compound & symmetry & system & experimental value & functional & remark & result \\
\hline
Ba4ZrTi3O12 & Im-3m & - & - & r²SCAN+D3(BJ)-ATM & - & mean atomic volume 13.2 Å^3/atom \\
ScNbSi2 (100) surface & Pmn21 & 5.5 Å thin film & - & rVV10 & doubtful: it includes the strain energy of another functional's geometry & surface energy σ 1.85 J m-2 \\
Cs2AgCuO2 & C2/m & - & - & PBE & - & mean atomic volume 29.4 Å^3/atom \\
LaY3Ta2Nb2O16 & C2 & - & - & r2SCAN & - & direction-averaged hole mass mh (harmonic mean) 1.916 m0; excess enthalpy over a mechanical mixture of C2 La2TaNbO8 and C2 Y2TaNbO8 9.087 meV/atom \\
Co3Cu (100) surface & I4/mmm & 7.0 Å thin film & - & PBEsol & - & nearest-neighbor distance averaged over all atoms 2.390 Å; extent of the slab's atomic coordinates along the surface normal 5.352 Å; minimum atomic pair distance r_min 2.362 Å \\
CrNb2CN2 (010) surface & Imm2 & 6.5 Å thin film & - & SevenNet-0 (machine-learned potential) & - & surface energy σ 0.89 J m-2 \\
BiSbSe3 & - & Ti-for-Bi substitution (Ti_Bi) in a sheet, 1 out of 4 & - & PBEsol & doubtful: the moment doesn't fit the electron count, so bands are partly filled on this k-mesh & net spin magnetic moment per cell 0.778 μB; maximum site-projected spin moment 0.459 μB \\
NaLaCd4P4 (100) surface & P2/m & 14.0 Å thin film & - & SevenNet-0 (machine-learned potential) & - & surface energy σ 0.32 J m-2 \\
niobium(IV) selenide & P63/mmc & freestanding sheet, 2-layer & - & LDA & - & density of states within about 0.2 eV of the Fermi energy 0.895 states/eV per atom \\
marcasite-type ruthenium diantimonide & - & Bi-for-Sb substitution (Bi_Sb), 1 out of 16 & - & PBEsol & - & substitutional energy 0.60 eV \\
In2YAlN4 & P3m1 & neutral In vacancy (site 2 of 2), under +1.5% of biaxial strain in the (0001) plane (on the ordered crystal's own axes), 32-atom cell & - & PBE & - & average outward breathing displacement of the defect's nearest neighbours 0.255 Å; largest displacement of a host atom 0.371 Å \\
Pb2MgMoO6 & I4/m & - & - & PBE & - & effective mass of electrons 1.01 m0 \\
Sn5SeTe4 & R-3m & - & - & PET-OMat-S (machine-learned potential) & - & Hill shear modulus 20.40 GPa; E_Hill 52.41 GPa; elastic stiffness constant C11 67.15 GPa; elastic stiffness constant C12 21.30 GPa; elastic stiffness constant C13 33.72 GPa; elastic stiffness constant C33 52.81 GPa \\
ZrSnS4 & Imma & neutral S vacancy (V_S) (next to 1 Sn and 2 Zr), supercell of 24 atoms & - & r2SCAN & - & net spin magnetic moment per cell 0.005 μB; maximum site-projected spin moment 0.000 μB \\
NaH & Fm-3m & - & - & GW (G0W0 from PBE) & - & calculated energy gap 6.08 eV \\
RuNiGe2 & P4/mmm & - & - & revPBE & - & density of states within about 0.2 eV of the Fermi energy 0.497 states/eV per atom; mean magnitude of the group velocity on the Fermi surface 4.286 10⁵ m/s \\
GeSi3 & R-3m & N-for-Ge substitution (N_Ge), 1 out of 8 & - & LDA & - & calculated energy separation between the highest filled and lowest empty states 0.000 eV \\
zincblende aluminium nitride & - & - & AlN (F-43m): smallest direct gap = 5.93 eV (film, spectroscopic ellipsometry) & PBE0@PBE & - & calculated minimum direct band gap 6.216 eV \\
iridium monosilicide & P213 & Pd-for-Ir substitution (Pd_Ir), 1 out of 16 & - & r2SCAN & - & unit-cell parameter a 4.744 Å; mean dopant–neighbour distance over the 13 closest atoms 2.747 Å; atomic volume change ΔΩ/Ω0 0.234 % \\
SiGe & I-4m2 & S-for-Ge substitution (S_Ge) (next to 2 Ge and 2 Si), 1-in-15 doping, with -0.8% equibiaxial strain parallel to (001) & - & PET-OMAD-S (machine-learned potential) & - & substitutional energy 1.12 eV \\
VCr3Te6 & R-3 & - & - & PET-OMat-S (machine-learned potential) & doubtful: the cell and its end members may not have kept one structure & excess enthalpy over a mechanical mixture of R-3 V2Te3 and R-3 Cr2Te3 -27.03 meV/atom \\
vacancy-ordered double perovskite rubidium hexabromostannate(IV) & - & (111) slab, 12.3 Å thin film & - & r2SCAN & - & nearest-neighbor distance averaged over all atoms 2.856 Å; extent of the slab's atomic coordinates along the surface normal 9.231 Å; minimum atomic pair distance r_min 2.612 Å \\
B2 CoFe & Pm-3m & - & ordered moment = 2.9 μB (for Fe, ordered alloy, neutron diffraction and magnetometer) & PBEsol & - & maximum site-projected spin moment 2.694 μB \\
W & Im-3m & - & volume = 15.85 Å³/atom (298 K, diffraction) & PBE & - & mean atomic volume 16.2 Å^3/atom \\